Computed values

At the r2SCAN+rVV10, from the Fermi surface level, NbWO$_2$Cl$_4$ (space group P$\bar{1}$) shows a mean plasma frequency of 2.78 eV. At the r²SCAN level, scandium chloride (space group R$\bar{3}$) (remark: without LO-TO splitting) shows a top optical phonon of 356 cm⁻¹. At the r²SCAN level, Ni$_3$Zn$_2$Si$_4$ (space group P$\bar{3}$m1) shows a net moment of 0.0 μB per atom. According to PBEsol with the coupling to phonons, CsCl-type thorium monotelluride has a Sommerfeld coefficient γ of 2.41 mJ/(mol K²). According to r2SCAN+rVV10, AgSbF$_4$ (space group C222$_1$) has a volume of 16 Å³ per atom. At the r²SCAN level, Li$_2$Si$_3$B$_2$O$_{10}$ (space group P3$_1$21) shows a density of 2.64 g/cm³, an energy above competing phases of 44 meV/atom and a cohesive energy of 6.18 eV/atom. According to r2SCAN+D4, averaged at 300 K, VTe4I (space group P-1) has a mean hole mass of 0.83 mₑ. At the r2SCAN, averaged at 300 K level, Li$_2$NbS$_3$ (space group P$\bar{1}$) shows a mean hole mass of 2.25 mₑ. At the at 0 K, r2SCAN level, RbAsH$_2$ (space group Pc) shows a largest clamped Pockels coefficient r of 12.05 pm/V, a largest clamped n³r of 87.8 pm/V and a clamped n³r over the permittivity along the field in the best direction of 6.69 pm/V. At the r2SCAN+rVV10 level, Ba2Zn3I (space group R-3m) shows a net moment of 0.0 μB per atom. At the HSE06+D3 level, antimony tribromide (space group P6$_3$/mmc) shows a net moment of 0.0 μB per atom. According to r²SCAN, molybdenum diphosphide (space group C2/m) has a net moment of 0.0 μB per atom. According to HSE06, LiAgBr$_2$ (space group P4/mmm) has a calculated band gap of 2.4 eV. At the strained cells' levels (r2SCAN, without spin-orbit coupling) level, Pb$_3$Zr$_2$TiO$_9$ (space group P3m1) shows a holes' deformation potential of 1.0 eV. At the r2SCAN+rVV10 level, CaHfBr$_6$ (space group R$\bar{3}$) shows a net moment of 0.0 μB per atom. According to HSE06, KZnSb (space group P6$_3$/mmc) has a volume of 32 Å³ per atom. As measured, it has a volume of 31.24 Å³/atom (diffraction). According to r²SCAN, RbIn4 (space group I4/mmm) has a density of 5.84 g/cm³, an energy above competing phases of -30 meV/atom, a cohesive energy of 2.31 eV/atom and a states at Fermi level of 0.28 per eV per atom. At the r2SCAN+rVV10 level, CsK$_2$P$_{11}$ (space group C2) shows a volume of 29 Å³ per atom. At the r²SCAN level, BaSrCu$_4$O$_4$ (space group I$\bar{4}$m2) shows a mean electron mass of 0.40 electron masses. According to r²SCAN, Ag2Al3 (space group P-3m1) has a volume of 18 Å³ per atom. According to r²SCAN, ZnGa$_2$As$_3$H$_3$Se (space group Cmc2$_1$) has a net moment of 0.0 μB per atom. According to r2SCAN+rVV10, YGaTe$_2$ (space group R$\bar{3}$m) has a volume of 31 Å³ per atom. According to r²SCAN, CaGe (space group Cmcm) has a lowest plasma frequency of any direction of 2.09 eV, a highest plasma frequency of any direction of 3.66 eV, a root-mean-square Fermi velocity of 5.05 10⁵ m/s, a resistivity times mean free path of 29.8 10⁻¹⁶ Ω m², a resistivity times mean free path, along the best axis of 19.9 10⁻¹⁶ Ω m² and a resistivity times mean free path, along the worst axis of 52.7 10⁻¹⁶ Ω m². According to r²SCAN, Li$_2$PdP (space group P6$_3$/mmc) has a net moment of 0.0 μB per atom.